Simulation summary

DFT-LDA run on Mn3Co4 (R-3m), -3% biaxial strain in the (0001) plane, other dimensions held finished: mean distance to the nearest neighbour = 2.321 Å, shortest distance from Co to its first shell of neighbours = 2.321 Å, longest distance from Co to its first shell of neighbours = 2.405 Å
GGA-PBE run on MgZnSSe (P3m1, no. 156), under biaxial strain of +2.4% in the (0001) plane finished: electron effective mass = 0.15 m_e
GW (G₀W₀@PBE) run on CdZnSSe (P3m1) finished: theoretical smallest direct gap = 1.437 eV [expt.: Cd0.5Zn0.5S0.5Se0.5 (wurtzite, P63mc): band gap = 2.45 eV (film, 300 K, optical transmission)]
GGA-PBE run on ZnMn2Te3 (P-3m1) finished: density of states within about 0.4 eV of the Fermi level = 0.308 states/eV per atom, largest spin moment on one atom = 4.088 μB
MACE-MPA-0+D3(BJ) (machine-learned potential) run on tetragonal barium titanate (P4mm, no. 99), under biaxial strain of +1% in the (110) plane finished: volume = 13.2 Å³/atom [expt.: unstrained BaTiO3 (P4mm): volume = 12.85 Å³/atom (diffraction)]
r2SCAN meta-GGA run on silicon-XII, -1% strain applied along the [0001] axis finished: lowest optical phonon at the zone centre (negative if imaginary) = 152.2 cm⁻¹
RPBE run on PdAu2Sn (Fm-3m, no. 225) finished: volume = 19.2 Å³/atom
GGA-PBE run on RbLaSn2S6 (P4/mmm, no. 123) (remark: doubtful: it includes the strain energy of another functional's geometry) finished: formation energy = -0.85 eV/atom
PET-OMAD-S (machine-learned potential) run on InGa3N4 (Pm), +1% uniaxial strain along [010] finished: energy relative to the unstrained cell = 0.876 meV/atom, uniaxial stress, positive in tension = 2.248 GPa
DFT-LDA run on TiW2HfSi4 (Pmm2, no. 25) finished: volume = 15.0 Å³/atom
bond-order (force field) run on wurtzite cadmium selenide, +1.5% strain applied along the [0001] axis finished: energy relative to the unstrained cell = 1.313 meV/atom, uniaxial stress, positive in tension = 1.047 GPa
GGA-PBE run on HfTiGe2Si2 (F222, no. 22) finished: density of states within about 0.2 eV of the Fermi level = 0.360 states/eV per atom
WC run on BaSrHfTiO6 (Pmmm) finished: formation energy = -3.49 eV/atom
DFT-LDA run on half-Heusler ScNiBi (F-43m, no. 216) finished: shear modulus (Hill average) = 60.75 GPa, Young's modulus (Hill average) = 154.0 GPa, elastic constant C11 = 204.6 GPa, elastic constant C12 = 63.56 GPa, elastic constant C44 = 54.97 GPa
PET-MAD-S 1.6 (machine-learned potential) run on Ca2SO (P4/mmm) finished: volume = 19.0 Å³/atom
GGA-PBE run on MgZnO2 (Pmn21, no. 31), -3% uniaxial deformation along [010], cell otherwise fixed finished: mean distance to the nearest neighbour = 1.969 Å, shortest distance from O to its first shell of neighbours = 1.964 Å, longest distance from O to its first shell of neighbours = 2.003 Å
GGA-PBEsol run on ZnIn2Te4 (zinc indium telluride) (Fd-3m, no. 227) finished: volume = 30.6 Å³/atom
CHGNet 0.3.0 (machine-learned potential) run on Si3Ge2Sn (P3m1, no. 156), +1% uniaxial deformation along [0001], cell otherwise fixed finished: energy relative to the unstrained cell = 0.532 meV/atom, uniaxial stress, positive in tension = 0.717 GPa
r2SCAN meta-GGA run on HgZn2Te3 (P63mc, no. 186) finished: electron effective mass = 0.07 m_e
vdW-DF-cx run on Rb2Ni3S4 (Fmmm, no. 69), -2.25% uniaxial deformation along [010], cell otherwise fixed (remark: doubtful) finished: hole mass (harmonic mean over directions) = 1.989 m_e
PBE+D3(BJ) run on Ti2S3Te (P3m1, no. 156), under biaxial strain of -1% in the (0001) plane finished: density of states within about 0.2 eV of the Fermi level = 0.671 states/eV per atom, energy relative to the unstrained cell = 2.327 meV/atom, mean in-plane stress, positive in tension = -1.542 GPa
GGA-PBEsol run on Na3PaF8 (sodium octafluoroprotactinate(V)) (I4/mmm, no. 139), +2.4% uniaxial deformation along [001], cell otherwise fixed finished: theoretical smallest direct gap = 4.423 eV
GGA-PBEsol run on GaAlN2 (Pmn21, no. 31), at a pressure of 6 GPa finished: volume = 10.6 Å³/atom
DFT-LDA run on Zn6SeS2Te3 (P31m, no. 157) finished: volume = 23.8 Å³/atom
SevenNet-0 (machine-learned potential) run on NiAs-type titanium monosulfide, +3% uniaxial deformation along [11-20], cell otherwise fixed finished: lowest optical phonon at the zone centre (negative if imaginary) = 163.5 cm⁻¹
SevenNet-0 (machine-learned potential) run on Li2Fe2PAs (P4mm), -1.5% uniaxial strain along [001] finished: volume = 14.4 Å³/atom
r²SCAN+D3(BJ) run on ScInN2 (Pmn21), +1.6% uniaxial strain along [001] finished: volume = 14.9 Å³/atom
GGA-PBEsol run on Ba2TaSnO6 (P4/mmm, no. 123), under biaxial strain of +2.4% in the (001) plane finished: lattice constant a = 4.248 Å, lattice constant c = 8.311 Å, density = 7.422 g/cm³, mean distance to the nearest neighbour = 2.232 Å, shortest distance from Ta to its first shell of neighbours = 1.937 Å, longest distance from Ta to its first shell of neighbours = 2.124 Å
DFT-LDA run on Ge5Si2C (P3m1, no. 156), under biaxial strain of -0.5% in the (0001) plane finished: strain normal to the (0001) plane = 0.195 %
GFN1-xTB (tight binding) run on NbW2MoS8 (P3m1), -1% biaxial strain in the (0001) plane finished: density of states within about 0.4 eV of the Fermi level = 0.258 states/eV per atom, energy relative to the unstrained cell = 2.076 meV/atom, mean in-plane stress, positive in tension = -2.099 GPa
r2SCAN meta-GGA run on GaSb (gallium antimonide) (P4/mmm, no. 123) (remark: doubtful: it includes the strain energy of another functional's geometry) finished: formation energy = 0.28 eV/atom [expt.: GaSb (F-43m): formation enthalpy = -41.9 kJ/mol]
PET-OMAD-S (machine-learned potential) run on vacancy-ordered double perovskite potassium hexachlorotitanate, -1.6% strain applied along the [110] axis finished: energy relative to the unstrained cell = 0.465 meV/atom, uniaxial stress, positive in tension = -0.387 GPa